r2SCAN meta-GGA gives Ni8Fe3 in C2/m a largest atomic moment of 3.12 μB, a magnetisation of 1.41 T, a size of the spin polarisation at Fermi level of 66 % and a lead of parallel spins over the best other order of 39.4 meV per magnetic atom. r2SCAN meta-GGA gives orthorhombic perovskite lanthanum yttriate a bulk modulus of 144 GPa. a Pourbaix diagram (r2SCAN, with tabulated energies of ions and oxides) gives TiSnO4 in Cmmm (pH: 7) a driving force to decompose in water at pH 7 and 1.23 V of 0.02 eV per atom, a share of its atoms other than O and H that dissolve or leave as gas at pH 7 and 1.23 V of 0.00 % and a volume of the solids with oxygen that it turns into at pH 7 and 1.23 V, over its own of 1.0. AFQMC on the volume (with the RPA's size correction and r2SCAN's curve) gives AlAcO3 in Pm-3m a bulk modulus by AFQMC of 206 GPa and a volume by AFQMC of 11.53 Å³ per atom.